Computed values

When tetragonal ordered Ba0.5Ca0.5WO4 [I-4] (-1% equibiaxial strain in (001)) is calculated with DFT (LDA), the strain energy per atom is 1.329 meV atom⁻¹ and the average in-plane stress (σxx + σyy)/2 (tensile > 0) is -1.547 GPa.
When rhombohedral ordered Mg0.75Zn0.25Se [R-3m] is calculated with PET-OMat-S (machine-learned potential), the formation enthalpy is -1.02 eV per atom.
When a 2D sheet of Nb5S8 is calculated with DFT-PBE (remark: doubtful), the density of electronic states g(E) within roughly 0.2 eV on either side of the Fermi level is 0.359 states/eV per atom.
When orthorhombic PbAu4SiP4 [Amm2] is calculated with DFT-PBE, the density of electronic states g(E) within roughly 0.2 eV on either side of the Fermi level is 0.269 states/eV per atom.
We ran DFT-PBEsol on rhombohedral YLiS2 [R-3m] and found that its formation enthalpy is -1.91 eV per atom.
We ran DFT-PBE on IrPt4Al7 [P2/m] (at 8 GPa) and found that its calculated electronic band gap is 0.00 eV.
We ran PBEsol+D3(BJ) on hexagonal ordered Ba0.5Sr0.5Au5 [P6/mmm] (+1.6% [0001] uniaxial strain) and found that its density of electronic states g(E) within roughly 0.4 eV on either side of the Fermi level is 0.350 states/eV per atom.
When trigonal ordered Mg0.5Zn0.5Te [P3m1] (+2% biaxial strain in (0001), no Poisson relaxation) is calculated with DFT-HSE06, the calculated electronic band gap is 1.94 eV.
We ran DFT-PBE on W [I4/mmm] and found that its density of electronic states g(E) within roughly 0.4 eV on either side of the Fermi level is 0.727 states/eV per atom and its max. Γ phonon freq. (computed cell) is 219.5 1/cm.
When orthorhombic Ni4Pt2PdMn [Pmm2] is calculated with DFT-PBE, the formation enthalpy is -0.12 eV per atom.
We ran DFT-PBEsol on In3Ga2AlSb6 [Cm] (-0.75% biaxial strain in the (001) plane) and found that its maximum first-shell bond length around aluminum is 2.723 angstrom and its lattice strain perpendicular to the (001) planes is 0.449 %.
We ran DFT-PBEsol on rhombohedral Al3ScO6 [R-3] and found that its electron effective mass m* is 1.09 m₀.
When monoclinic BiPb [C2/m] (-1.6% equibiaxial strain in (001)) is calculated with DFT-PBE, the density of electronic states g(E) within roughly 0.2 eV on either side of the Fermi level is 0.578 states/eV per atom and the average in-plane stress (σxx + σyy)/2 (tensile > 0) is -0.004 GPa.
We ran DFT-PBEsol on orthorhombic osmium sesquisilicide (Os2Si3) [Pbcn] (+3% biaxial strain in (001), no Poisson relaxation) and found that its electron effective mass m* is 0.77 m₀.
When orthorhombic VBi2TaO10 [Amm2] (at the lattice parameters of TaNb2VO10) is calculated with DFT-PBEsol, the average distance from each atom to its closest neighbor is 1.875 angstrom and the average nearest-neighbor distance at the 5-coordinate Bi site is 2.038 angstrom.
When WP2 [C2/m] (+1% biaxial strain in the (010) plane) is calculated with DFT-PBEsol, the cell length a is 8.552 angstrom, the cell length b is 3.132 angstrom, the unit-cell edge length c is 7.527 angstrom, the density is 9.276 g cm⁻³, the average distance from each atom to its closest neighbor is 2.397 angstrom and the shortest W–X distance (X in the first shell) is 2.478 angstrom. Experiment gives WP2 (alpha, monoclinic OsGe2-type, C2/m) a = 8.49, b = 3.162, c = 7.456 Å (single crystal, single-crystal X-ray diffraction, on the paper's own axes). Experiment gives unstrained WP2 (α, C2/m) a density of 9.3 g/cm³.
When orthorhombic GaCr3B4 [Pmmm] (+2.4% equibiaxial strain in (001)) is calculated with DFT-PBEsol, the cell length a is 2.984 angstrom, the cell length b is 2.999 angstrom, the unit-cell edge length c is 7.925 angstrom, the density is 6.297 g cm⁻³, the average distance from each atom to its closest neighbor is 1.958 angstrom and the lattice strain perpendicular to the (001) planes is -1.618 %.
When monoclinic TiCdSi2O7 [C2] is calculated with MACE-MPA-0 (machine-learned potential), the volume per atom is 11.8 Å³ per atom.
When orthorhombic In2GaSb2Bi [Imm2] (-4.5% strain along [001], no Poisson relaxation) is calculated with DFT-PBEsol, the average distance from each atom to its closest neighbor is 2.728 angstrom, the shortest Ga–X distance (X in the first shell) is 2.664 angstrom and the maximum first-shell bond length around gallium is 2.712 angstrom.
We ran DFT-PBEsol on monoclinic TiZr4HfN6 [Cm] and found that its calculated electronic band gap is 0.00 eV.
When cubic lithium oxide (Li2O) [Pn-3m] is calculated with DFT (LDA), the volume per atom is 11.3 Å³ per atom. In the lab, Li2O (Fm-3m) shows a volume of 8.23 Å³/atom (diffraction).
When orthorhombic ordered SrHf0.5Ti0.5O3 [Amm2] (-1.5% equibiaxial strain in (100)) is calculated with DFT-r2SCAN, the strain energy per atom is 5.562 meV atom⁻¹ and the average in-plane stress (σxx + σyy)/2 (tensile > 0) is -4.736 GPa.
When Sr2AlSbO6 [Fm-3m] (at 5 GPa) is calculated with HSE06@PBE, the calculated minimum direct energy gap is 3.958 eV.
When Tl2Y2S3O [Pm] is calculated with DFT-PBEsol, the hole effective mass (harmonic mean over directions) is 0.406 m₀.